Computed values

compound; space group; case; functional; remark; result; experimental value
Pb3S2Se; I4/mmm, #139; neutral vacant lead site (next to 5 S and 1 Se), 30-atom host supercell; GGA-PBE; -; "mean outward displacement of first-shell atoms from the defect site 0.131 Å; maximum change in position of a host atom 0.172 Å"; -
B1 tantalum carbide; -; -; r²SCAN; -; B_0 341 GPa; bulk modulus 330 GPa
MgLu2Ga; Fm-3m, #225; -; GGA-PBEsol; -; mean atomic volume 21.9 A^3/atom; -
Cs7KF8; Fm-3m; -; r²SCAN; doubtful; orientationally averaged effective hole mass (harmonic average) 1.911 m_0; -
K3NbO8; I-42m; neutral O vacancy (3-fold site), 24-atom cell, from the pure elements; AM05; doubtful: it includes the strain energy of another functional's geometry; E_form -0.03 eV; -
C40 tungsten disilicide; -; -; r2SCAN+D3(BJ); -; formation energy from the elements -0.31 eV atom⁻¹; WSi2 (I4/mmm): formation enthalpy -93.5 kJ/mol (298 K)
FeSe; P4/nmm; sheet, 2 layers; LDA; doubtful; average DOS within approximately ±0.2 eV of the Fermi level 0.734 states/eV per atom; -
NaGaTe2; I4/mcm; -; GGA-PBEsol; -; "mass per unit volume 5.228 g/cc; mean nearest-neighbour distance 2.832 Å; cell parameter a 8.093 Å; lattice constant c 6.749 Å; mean interatomic distance between sodium and its 10 nearest neighbouring atoms 3.411 Å"; a = 8.22 Å
Ba2AgSb; Fm-3m, #225; lead substituting for antimony, sublattice concentration 1/8; GGA-PBE; doubtful: it includes the strain energy of another functional's geometry; substitution energy 1.06 eV; -
Mg8O7N; P4/mmm; far pair; r²SCAN; -; minimum distance between the two nitrogen atoms 4.228 Å; -
ordered Hf0.5Ti0.5O2; C2, #5; -; GGA-PBEsol; -; "cell parameter a 5.514 Å; b 5.523 Å; lattice constant c 5.682 Å; mass per unit volume 6.336 g/cc; mean nearest-neighbour distance 1.933 Å; β angle of the conventional unit cell 118.4 deg"; Hf0.5Ti0.5O2 (Pbcn): density 7.21 g/cm³
WSiC2; P63mc, #186; neutral silicon-on-carbon antisite (4-fold site), 32-atom host supercell; GGA-PBEsol; -; "mean outward displacement of first-shell atoms from the defect site 0.356 Å; maximum change in position of a host atom 0.741 Å"; -